First-principles data

| compound | symmetry | system | theory | remark | result | experiment |
|---|---|---|---|---|---|---|
| CuRuHfSi2 | I-4m2, tetragonal | - | r²SCAN+rVV10 | - | ΔHf -0.6 eV/atom | - |
| AlCdMgCa3 | I4/mmm, tetragonal | - | DFT (r2SCAN) | - | average volume per atom 28 Å³/atom | - |
| MoBiN3 | Cmcm, orthorhombic | - | r²SCAN+SOC | - | hole effective mass mh* harmonically averaged over directions 0.850 mₑ | - |
| ordered WSe0.5STe0.5 | Cm, monoclinic | +1% uniaxial strain along [001], other dimensions held | r²SCAN+rVV10 | without LO-TO splitting | top zone-centre optical mode 414 cm^-1 | - |
| ordered Mg0.375Hg0.125Zn0.5Te | P3m1, trigonal | - | DFT (PBEsol) | - | electron effective mass m* 0.08 mₑ | - |
| Al2Sc2YN5 | Cm, monoclinic | - | r²SCAN+D3(BJ) | - | hole effective mass mh* harmonically averaged over directions 0.460 mₑ | - |
| Nb2Pt | I4/mcm | - | r²SCAN+rVV10 | - | average volume per atom 18 Å³/atom | - |
| SrS2O6 | R3, rhombohedral | - | vdW-DF3-opt1 | - | average volume per atom 18 Å³/atom | - |
| rock-salt BaO | Fm-3m | - | DFT (r2SCAN) | - | average volume per atom 21 Å³/atom | - |
| AuSr2Sb | Amm2, orthorhombic | - | vdW-DF3-opt2 | - | lowest ω_opt(Γ) (< 0 if imaginary) 52.83 cm^-1 | - |
| ordered GeS0.8Te0.2 | R-3m, rhombohedral | - | r²SCAN+rVV10 | - | ΔHf -0.2 eV/atom | - |
| VTiNbSi6 | Fmm2, orthorhombic | - | DFT (PBEsol) | - | calculated band-gap energy 0.0 eV | - |
| GaAu2Zr | Fm-3m, cubic | - | DFT (r2SCAN) | - | density ρ 12.70 g/cm³; average nearest-neighbor distance 2.867 Å; lattice parameter a 6.620 Å; average of the 8 shortest interatomic distances from the Au site 2.867 Å | - |
| TlLi2AsBr6 | R-3, rhombohedral | - | evGW0@PBEsol | - | calculated band-gap energy 3.9 eV | - |
| GaRb4Br5 | I4, tetragonal | - | r²SCAN0 | - | calculated band-gap energy 5.4 eV | - |
| AlRhBr6 | C2, monoclinic | on the lattice of RhAlCl6 | HSE06+D3 | - | calculated direct gap Eg,dir 2.932 eV | - |
| Cu2SiS3 | Imm2, orthorhombic | - | HISS | - | average volume per atom 18 Å³/atom | - |
| InSrSiH | P3m1, trigonal | - | MACE-MPA-0 (machine-learned potential) | - | lowest ω_opt(Γ) (< 0 if imaginary) 107.5 cm^-1 | - |
| SnIrSe4 | C2/m, monoclinic | -0.8% biaxial strain in the (100) plane | r²SCAN+D3(BJ) | - | density of states within about 0.2 eV of the Fermi energy 0.629 states/eV per atom; strain energy 1.556 meV atom⁻¹; average of the two in-plane principal stresses (tension taken as positive) -1.289 GPa | - |
| Sr5CaAs4P2 | Amm2 | - | DFT (r2SCAN) | - | hole effective mass mh* harmonically averaged over directions 0.579 mₑ; highest Gamma-point phonon wavenumber of the calculated cell 387.0 cm^-1; ΔE_mix vs. P-62m Ca3As2P and P-62m Sr3As2P 5.428 meV atom⁻¹ | - |
| MgTe | F-43m, cubic | -1.2% uniaxial strain along [001] | DSH | - | calculated direct gap Eg,dir 3.691 eV | unstrained MgTe (F-43m): band gap = 3.6 eV |
| ordered YSb0.2As0.8 | Immm, orthorhombic | - | SCAN | doubtful: it includes the strain energy of another functional's geometry | ΔHf -1.7 eV/atom | - |
| Sn3Co2Mn | Cmmm, orthorhombic | +2% biaxial strain in the (100) plane | DFT (PBEsol) | - | average volume per atom 17 Å³/atom | - |
| SiGeN2O | P1 | - | r²SCAN+D3(BJ)-ATM | - | ΔHf -1.2 eV/atom | - |